With LDA, we obtain for the (11-20) surface of akimotoite (MgSiO3) (space group R-3) (7.1 Å film) an ionization potential of 6.94 eV.
Calculations on the (100) surface of In5PAs4 (space group I-4m2) (6.4 Å film) with PET-MAD-S 1.6 (machine-learned potential) yield a surface energy σ of 0.66 J m⁻².
With PBEsol, we obtain for the Cd2ZnS2Se (0 1 0) surface (space group #44) (18.2 Å slab) an avg. NN distance r_NN of 2.400 Å, a z_max − z_min of the slab's atomic positions of 16.35 Å and a shortest interatomic distance of 2.292 Å.
Calculations on the cotunnite-type PbF2 (0 1 0) surface (7.7 Å slab) with LAK yield an electron affinity (EA) of 2.00 eV.
With PBE, we obtain for the CrB-type NbB (0 0 1) surface (7.9 Å slab) an avg. NN distance r_NN of 2.065 Å, a z_max − z_min of the slab's atomic positions of 6.208 Å and a shortest interatomic distance of 1.768 Å.
Calculations on a germanium-for-silicon substitution in TiTaSi2 (titanium tantalum silicide) (space group #71) (substituted fraction x = 1/16) with PBE yield a ΔE_sub of 0.26 eV.
With PBE+D3(BJ), we obtain for the (100) surface of LaCuOS (space group P4/nmm) (6.0 Å film) (remark: doubtful: it includes the strain energy of another functional's geometry) a surface energy σ of 1.15 J m⁻².
With r²SCAN, we obtain for the AlBN2 (0 1 0) surface (space group #26) (5.0 Å slab) an electron affinity (EA) of 3.64 eV.
With RPBE, we obtain for an iodine-for-selenium substitution (2-fold site) in LiPSe2 (space group #9) (at a (100) biaxial strain of +2.4% (ordered structure's axes), site fraction 1/16) (remark: doubtful: it includes the strain energy of another functional's geometry) a ΔE_sub of 0.96 eV.
With PBEsol, we obtain for a lead-for-aluminum substitution (site 1 of 2) in GaAl5N6 (gallium aluminum nitride) (space group #157) (substituted fraction x = 1/15) (remark: doubtful: it includes the strain energy of another functional's geometry) a ΔE_sub of 6.47 eV.
With LDA, we obtain for ordered Zr0.5Ti0.5N (space group #166) a near-Fermi-level density of states (DOS, window half-width ≈ 0.4 eV) of 0.412 states/eV per atom.
Calculations on the B4 ZnO (11-20) surface (6.6 Å slab) with LDA yield an electron affinity (EA) of 5.13 eV. In experiments on it, the electron affinity is 4.38 eV ((11-20) face).
With PET-OMat-S (machine-learned potential), we obtain for Ti5C2N3 (space group #139) an E_form of -1.45 eV atom⁻¹.
Calculations on CaMgGe4O10 (space group #1) with MACE-MPA-0 (machine-learned potential) yield a bulk elastic modulus of 130 GPa.
With PBEsol, we obtain for a germanium-for-gallium substitution in Cu2InGaSe4 (copper indium gallium selenide) (space group #82) (substituted fraction x = 1/4) a lattice constant a of 5.681 Å, a lattice constant c of 11.37 Å, an avg. dopant–NN distance (4 neighbors) of 2.549 Å and a volumetric strain based on volume per atom of 1.032 %.
With EAM (force field), we obtain for the (110) surface of Fe4Ni (space group I4/m) (4.4 Å film) a surface energy σ of 1.80 J m⁻².
With PBE, we obtain for Zr2CN (space group #123) a near-Fermi-level density of states (DOS, window half-width ≈ 0.4 eV) of 0.254 states/eV per atom.
Calculations on SnGe3Te4 (space group Cm) with HSE06@PBE yield a computed E_g of 0.73 eV.
Calculations on the ordered Mg0.5Zn0.5O (11-20) surface (space group #160) (6.5 Å slab) with PBE yield a surface energy σ of 1.09 J m⁻².
Calculations on ordered Sn0.5Si0.5S2 (space group #82) with PET-OMAD-S (machine-learned potential) yield a cell volume per atom of 24.8 Å3/atom.
Calculations on the rutile-type ZrO2 (0 0 1) surface (space group #136) (9.7 Å slab) with PBE yield an ionization potential of 5.80 eV.
Calculations on a sheet of SnSSe (space group #11) (3L) with PBEsol+D3(BJ) yield an ionization potential of 5.90 eV.
With PBEsol, we obtain for the L12 TiCo3 (1 1 1) surface (space group #221) (8.2 Å slab) a net magnetization of 0.71 μB per atom.
Calculations on CoNi3Si4 (space group Pm) with PBE yield a near-Fermi-level density of states (DOS, window half-width ≈ 0.4 eV) of 0.291 states/eV per atom.
With PET-OMat-S (machine-learned potential), we obtain for a niobium-for-tungsten substitution (site 1 of 2) in WSiC2 (space group #156) (substituted fraction x = 1/8) a ΔE_sub of -0.70 eV.
With r²SCAN, we obtain for a neutral Si vacancy (next to 4 C) in Sn2Si3C4Ge (space group P3m1) (40-atom cell) a near-Fermi-level density of states (DOS, window half-width ≈ 0.4 eV) of 0.125 states/eV per atom.
With PBE, we obtain for the ordered Zr0.5Ti0.5Si2 (1 1 0) surface (space group #12) (10.5 Å slab) a near-Fermi-level density of states (DOS, window half-width ≈ 0.2 eV) of 0.409 states/eV per atom.
With PBEsol, we obtain for intermetallic PtNiAl2 (space group #139) a near-Fermi-level density of states (DOS, window half-width ≈ 0.4 eV) of 0.413 states/eV per atom.
Calculations on a scandium-for-molybdenum substitution in ordered W0.5Mo0.5Te2 (space group #164) (with 16.7% scandium) with rev-vdW-DF2 yield a lattice constant a of 3.563 Å, a lattice constant c of 28.07 Å, an avg. dopant–NN distance (6 neighbors) of 2.840 Å and a volumetric strain based on volume per atom of 1.198 %.
Calculations on rutile HfO2 with LDA yield a computed smallest valence-to-conduction band gap at the same k-point of 3.619 eV. In the lab, HfO2 (phase not stated) shows a smallest direct gap of 5.9 eV.
Calculations on the intermetallic MgYGa (10-10) surface (space group #189) (6.2 Å slab) with LDA yield an avg. NN distance r_NN of 2.769 Å, a z_max − z_min of the slab's atomic positions of 4.761 Å and a shortest interatomic distance of 2.695 Å.
Calculations on intermetallic MoPb2 (space group #180) with PBEsol yield a cell volume per atom of 21.5 Å3/atom.